C15 HfZn2: calculated and measured properties

Volume. Calculations give 15.76 Å³/atom with DFT-PBEsol, 15.56 Å³/atom with WC, 16.53 Å³/atom with PBE0, 16.09 Å³/atom with DFT-r2SCAN, 15.94 Å³/atom with PET-MAD-S 1.6 (machine-learned potential), 16.64 Å³/atom with DFT-HSE06, 16 Å³/atom with r2SCAN+D4, 16.05 Å³/atom with optB86b-vdW, 16.59 Å³/atom with SevenNet-0 (machine-learned potential), 16.91 Å³/atom with revPBE, 16.53 Å³/atom with DFT-PBE, 15.75 Å³/atom with vdW-DF-C09, 15.72 Å³/atom with AM05 and 16.69 Å³/atom with rVV10. Experiment gives 16.34 Å³/atom (diffraction).

Lattice constant a. Calculations give 7.232 Å with DFT-PBEsol, 7.364 Å with DFT-HSE06, 7.286 Å with rev-vdW-DF2, 7.243 Å with r2SCAN+D3, 7.424 Å with B3LYP, 7.275 Å with HSEsol, 7.143 Å with DFT (LDA), 7.404 Å with revPBE, 7.346 Å with DFT-PBE, 7.275 Å with vdW-DF3-opt2, 7.282 Å with DFT-r2SCAN, 7.347 Å with PBE0, 7.426 Å with RPBE and 7.276 Å with optB86b-vdW. Measurements give 7.32 Å (experimental value quoted from Drašner and Blažina).

Debye temperature. Calculations give 357 K with r2SCAN+rVV10, 330 K with DFT (LDA), 315 K with optB86b-vdW, 325.3 K with PET-OMat-S (machine-learned potential), 305.3 K with DFT-PBE, 374 K with HSE06+D3, 352 K with LAK, 307 K with rVV10, 348 K with DFT-HSE06, 359 K with PBE0, 314 K with vdW-DF3-opt2, 321.8 K with DFT-PBEsol, 332.2 K with DFT-r2SCAN and 322 K with vdW-DF-cx. Experiment gives 289 K (calorimetric, low-temperature thermal measurement).

Band gap. Calculations give 0.00 eV with PW91, 0.00 eV with r2SCAN+SOC, 0.00 eV with vdW-DF2, 0.00 eV with vdW-DF-C09, 0.00 eV with DFT-r2SCAN, 0.00 eV with rev-vdW-DF2, 0.00 eV with AM05, 0.00 eV with DFT-PBE, 0.00 eV with WC, 0.00 eV with DFT (LDA), 0.00 eV with r2SCAN+rVV10, 0.00 eV with DFT-PBEsol, 0.00 eV with RPBE and 0.00 eV with vdW-DF-cx. In the lab it is 0 eV (cubic Laves, MgCu2 type, a metal, no gap).